NbVO5 (Cm) (+1.6% biaxial strain in the (001) plane) was studied in DFT (LDA), where its effective mass of electrons equals 1.04 mₑ.

A nanosheet of Ge₂P₂Te (-1.2% biaxial strain in its plane) was studied in DFT-PBEsol (remark: without LO-TO splitting), where its ω_max(Γ) equals 379 cm^-1.

WMo3N4 (P63mc) (at 7.5 GPa) was studied in DFT-PBEsol, where its near-Fermi-level density of states (DOS, window half-width ≈ 0.4 eV) equals 0.395 states/eV per atom.

In₂Cr₄O₉ (Pbam) was studied in PBE+U, where its magnetic moment per atom equals 0.67 μB/atom.

GaBBi₂ (P3m1) (+0.8% biaxial strain in the (0001) plane) was studied in DFT-PBE, where its out-of-plane strain normal to (0001) equals -0.414 %.

Within r2SCAN+rVV10, Mg₂ZnN₂ (I4/mmm) is found to have a calculated E_gap of 0.68 eV.

Within DFT-PBEsol, SnSi₅C₆ (Cm) (-1.2% biaxial strain in the (001) plane) is found to have an effective mass of electrons of 0.30 mₑ.

Fe₂PtNi (Pmmm) (-0.8% biaxial strain in the (010) plane) was studied in DFT-PBEsol, where its average volume per atom equals 12.1 Å^3/atom.

Ti₄RuNi₃Si₄ (Pm) was studied in MACE-MPA-0 (machine-learned potential), where its enthalpy of formation equals -0.84 eV atom⁻¹.

2H-SiC (P6₃mc) (started as wurtzite) was studied in DFT-PBEsol, where its calculated E_gap equals 2.12 eV. When it is measured, the band gap is 3.2 eV (2H).

Within PET-OMat-S (machine-learned potential), K₂ZrWO₆ (P4/mmm) is found to have an average volume per atom of 13.8 Å^3/atom.

SnPb3 (P-4m2) was studied in DFT-PBE, where its near-Fermi-level density of states (DOS, window half-width ≈ 0.2 eV) equals 0.260 states/eV per atom.

Within DFT-PBEsol, corundum-type In2O3 (R-3c) (-2.4% biaxial strain in the (0001) plane) is found to have an average in-plane stress (σxx + σyy)/2 (tensile > 0) of -7.658 GPa.

SrCaZr2O6 (Cmmm) was studied in DFT-PBE, where its average volume per atom equals 13.8 Å^3/atom.

WVN₂ (P-3m1) was studied in DFT-PBEsol, where its near-Fermi-level density of states (DOS, window half-width ≈ 0.2 eV) equals 0.498 states/eV per atom and its Fermi velocity averaged over the Fermi surface equals 4.905 10⁵ m/s.

Within DFT-r2SCAN, PbSi (P6₃mc) (remark: doubtful: it includes the strain energy of another functional's geometry) is found to have an enthalpy of formation of 0.43 eV atom⁻¹.

Within DFT (LDA), InAlSb2 (P-4m2) (+1.5% shear strain between [001] and [110]) is found to have a mh* (harmonic average over directions) of 0.094 mₑ, a strain energy of 0.722 meV/atom and a tangential stress of 0.495 GPa.

Within DFT-r2SCAN, RhHgPb₄ (I422) (+1.5% uniaxial strain along [100], other dimensions held) is found to have an avg. NN distance rNN of 3.025 Å, a shortest bond length from Rh to its first coordination sphere of 2.870 Å and a distance from Rh to its farthest first-shell neighbor of 3.132 Å.

Within DFT-r2SCAN, Cd₂Ge₂N₃Cl₃ (R3) is found to have a calculated smallest valence-to-conduction band gap at the same k-point of 1.483 eV.

Within PET-MAD-S 1.6 (machine-learned potential), tetragonal BaTiO₃ (+1.5% biaxial strain in the (100) plane) is found to have an average volume per atom of 13.2 Å^3/atom. In the lab, unstrained BaTiO3 (P4mm) shows a volume of 12.81 Å³/atom (298 K, diffraction).

Within DFT-PBE, HfTiSe4 (I41/amd) is found to have an effective mass of electrons of 0.70 mₑ.

A nanosheet of InAsS₄ was studied in DFT-PBEsol (remark: doubtful: the average over energy may be far from the value at the Fermi level itself, and can even change the other way), where its near-Fermi-level density of states (DOS, window half-width ≈ 0.2 eV) equals 0.403 states/eV per atom.

Within GFN1-xTB (tight binding), hexagonal-diamond Ge (-2.4% biaxial strain in the (0001) plane) is found to have an average volume per atom of 23.5 Å^3/atom. In the lab, unstrained Ge (Fd-3m) shows a volume of 22.64 Å³/atom (298 K, diffraction).

A nanosheet of In₂SeS was studied in DFT-PBEsol, where its avg. NN distance rNN equals 2.582 Å, its z_max − z_min of the atomic positions equals 5.241 Å, its cell length a equals 3.927 Å and its ⟨dNN⟩ (In site, 4-fold coordination) equals 2.630 Å.

Si₆C₄SnGe (P1) was studied in LAK, where its near-Fermi-level density of states (DOS, window half-width ≈ 0.4 eV) equals 0.187 states/eV per atom.

ScInAl₂N₄ (P2/m) (-1% biaxial strain in the (001) plane) was studied in PET-OMat-S (machine-learned potential), where its strain energy equals 3.236 meV/atom and its average in-plane stress (σxx + σyy)/2 (tensile > 0) equals -5.173 GPa.

LaNbO4 (P-4m2) (on the lattice of YNbO4) was studied in HSE06@PBE, where its calculated smallest valence-to-conduction band gap at the same k-point equals 3.191 eV. In experiments on LaNbO4 (C2/c), the optical gap is 4.35 eV (from a fit that allows for excitons, at an unstated temperature, by diffuse reflectance, on a powder).

SrFe2Ta2O9 (Cmc21) was studied in PBE+U, where its enthalpy of formation equals -2.80 eV atom⁻¹.

Within DFT-PBE, Ta₅NbN₆ (R3) (at 9 GPa) is found to have a near-Fermi-level density of states (DOS, window half-width ≈ 0.4 eV) of 0.243 states/eV per atom.

Mn₂SSe (P3m1) was studied in WC (remark: not the ground state), where its magnetic moment per atom equals 2.45 μB/atom.

Within PET-MAD-S 1.6 (machine-learned potential), InGaPSb (Pmm2) is found to have a G_VRH of 29.82 GPa, a Young's modulus (Voigt–Reuss–Hill average) of 75.84 GPa, a Voigt-Reuss-Hill Poisson ratio ν_VRH of 0.272, a Vickers hardness (empirical model) of 4.503 GPa, an isotropic aggregate VP of 4.292 km s⁻¹ and a transverse sound velocity vt of the polycrystalline aggregate of 2.404 km s⁻¹.

Within AM05, SnTe₂ (Fd-3m) (-3% biaxial strain in the (001) plane) is found to have a near-Fermi-level density of states (DOS, window half-width ≈ 0.4 eV) of 0.598 states/eV per atom.